Simulation summary

compound & symmetry & functional & result & experiment \\
\hline
MnTcF$_{6}$ & R$\bar{3}$ & r2SCAN+U & ΔE$_{f}$ -2.69 eV atom⁻¹ & - \\
α-PbO2-type SnO2 & Pbcn & DD-r2SCANH with spin-orbit coupling & excess of the smallest direct bandgap over the fundamental bandgap at the DD-r2SCANH level 0.00 eV & - \\
famatinite Cu$_{3}$SbS$_{4}$ & - & DFT-HSE06 & ΔE$_{f}$ -0.33 eV atom⁻¹ & formation enthalpy = -248 kJ/mol, or -0.321 eV/atom (powder, 298 K, EMF) \\
TlW2O6 & Ima2 & DFT-r2SCAN & total magnetic moment per atom 0.11 μB/atom & - \\